Calculated properties

According to DFT-PBEsol, a slab model of the (10-10) surface of Sn2CuAu (≈7 Å thick, Sn → Bi substitution at the outermost Sn sites) has a computed band gap Eg of 0.00 eV.

According to DFT-PBE, a Mn dopant on a Ti site (Mn_Ti) in TiHf2CN2 (space group #164) (on 1 of 4 sublattice sites) (remark: doubtful) has a mean density of states in a window of roughly ±0.4 eV centred on EF of 0.326 states/eV per atom.

According to DFT-PBEsol, a (100)-oriented surface of D022 tantalum trialuminide (11.5 Å slab) has an electron work function of 4.41 eV. Measurements on TaAl3 (phase not stated) find a work function of 3 eV (1500 K, approximate).

According to rev-vdW-DF2, P substituting for Se (site 2 of 2) in W2SSe2Te (space group P3m1) (5.56% P) (remark: doubtful: the moment doesn't fit the electron count, so bands are partly filled on this k-mesh) has a net spin magnetic moment per cell of 0.780 μB and a highest spin moment of any atom of 0.099 μB.

At the DFT-PBEsol level, CaF2-type platinum dialuminide shows an a of 5.896 Å, a density ρ of 8.071 g cm⁻³, an average nearest-neighbor distance of 2.553 Å and a minimum interatomic distance of 2.553 Å. In experiments on it, a = 5.91 Å (fluorite, 298 K) and the density is 7.963 g/cm³ (X-ray).

According to MACE-MPA-0 (machine-learned potential), the (110) surface of NbW (space group Cmme) (9.2 Å film) has a surface energy γ of 2.92 J m⁻².

According to DFT (LDA), a neutral vacant H site (Va_H) (site 3 of 4) in MgCaH4 (space group #11) (24-site supercell, all Δμ = 0 relative to the elemental phases) (remark: doubtful: it includes the strain energy of another functional's geometry) has an energy of formation of 1.38 eV.

At the DFT-PBEsol level, AuAgK4SbAs (space group #8) shows an atomic volume of 30.9 Å³/atom.

According to DFT-PBE, the (11-20) surface of CdZnO2 (space group R3m) (6.9 Å film) has a surface energy γ of 0.62 J m⁻².

At the HSEsol level, a (010)-oriented surface of Sc3Li2NaN3Cl3 (space group #8) (15.0 Å slab) shows an IP of 5.59 eV.

At the DFT-PBEsol level, ReLi4NaO6 (space group #5) (remark: doubtful) shows a hole eff. mass (directional harmonic avg.) of 2.648 m_0.

According to HSE06@PBE, a 2D form of ZrHf2S4Se2 (space group #12) (1 layer thick) has a computed band gap Eg of 1.80 eV.

At the HSE06@PBE level, a (010)-oriented surface of Ga3P2As (space group #44) (17.5 Å slab) shows a CBM depth below vacuum of 4.01 eV.

According to DFT-PBEsol, a 2D form of boron nitride (BN) (space group #187) (N = 3 layers) has an IP of 5.85 eV.

According to PW91, a (11-20)-oriented surface of NbTaN (space group #156) (4.6 Å slab) has a mean density of states in a window of roughly ±0.2 eV centred on EF of 0.752 states/eV per atom.

At the PET-MAD-S 1.6 (machine-learned potential) level, a neutral Li-on-Hg antisite defect (Li_Hg) in BiHg2Li (space group #225) (32-site supercell, all Δμ = 0 relative to the elemental phases) shows an energy of formation of -0.67 eV.

At the DFT-r2SCAN level, a (010)-oriented surface of PtSeTe (space group #8) (7.8 Å slab) (remark: doubtful: it includes the strain energy of another functional's geometry) shows a surface energy γ of 0.85 J m⁻².

According to DFT-PBEsol, a neutral Ge-on-Si antisite (site 3 of 3) in Ge7Si3 (space group Cm) (30-atom cell) has an average outward displacement of the defect's nearest neighbors of 0.040 Å and a maximum change in position of a host atom of 0.042 Å.

At the MACE-MPA-0 (machine-learned potential) level, ordered In0.5Ga0.5AlO3 (space group #8) shows an enthalpy of formation of -2.46 eV/atom.

At the DFT-PBE level, a Cu dopant on a Zn site (Cu_Zn) in ZnMg2S3 (space group #71) (on 1 of 5 sublattice sites) shows an a of 3.655 Å, a b-axis length of 5.234 Å, a unit-cell parameter c of 10.98 Å, a mean distance between the dopant and its 6 nearest neighbours of 2.571 Å and a volume change per atom of 0.315 %.

According to PET-OMat-S (machine-learned potential), the (001) surface of Hf2Au (space group I4/mmm) (11.7 Å film) has a surface energy γ of 2.34 J m⁻².

At the rev-vdW-DF2 level, a 2D form of Pt3S2Se4 (space group #12) (1 layer thick) shows an average nearest-neighbor distance of 2.451 Å, a vertical height h between the lowest and highest atoms of 2.883 Å, an a of 3.649 Å and a b-axis length of 18.98 Å.

At the r²SCAN+D4 level, a (11-20)-oriented surface of Si3C (space group #156) (6.8 Å slab) shows a CBM depth below vacuum of 4.52 eV.

At the vdW-DF-cx level, a sheet of SnGeSb4Te8 (space group C2/m) (1 layer) shows a CBM depth below vacuum of 4.12 eV.

At the PET-OMat-S (machine-learned potential) level, Ta2HfC3 (space group #71) shows a frequency of the lowest Γ-point optical mode (negative values denote imaginary frequencies) of 120.5 1/cm.

According to DFT-PBE, the (110) surface of HfZrCN (space group P4/mmm) (6.9 Å film) has an electron work function of 2.65 eV.

At the DFT-PBEsol level, CeAlSi (space group I41md) shows an a of 4.147 Å, a unit-cell parameter c of 14.53 Å, a density ρ of 5.188 g cm⁻³, an average nearest-neighbor distance of 2.661 Å and a minimum interatomic distance of 2.407 Å. As measured, it has a = 4.251, c = 14.571 Å (powder X-ray diffraction).

At the DFT-PBEsol level, the (001) surface of HfZr2N3 (space group I4/mmm) (20.4 Å film) shows a surface energy γ of 1.67 J m⁻².

According to DFT-PBE, the (010) surface of VNbS4 (space group Cmmm) (4.1 Å film) has a computed band gap Eg of 0.00 eV.

At the DFT-r2SCAN level, a neutral vacant Al site (Va_Al) (site 1 of 2) in C14 zirconium dialuminide (space group #194) (36-atom host supercell) shows an average outward displacement of the defect's nearest neighbors of -0.146 Å and a maximum change in position of a host atom of 0.236 Å.

According to DFT-PBE, ZnMg2 (space group #189) has an atomic volume of 19.7 Å³/atom.

According to DFT-PBE, the (110) surface of Li2AgSn (space group Fm-3m) (9.2 Å film) has a computed band gap Eg of 0.00 eV.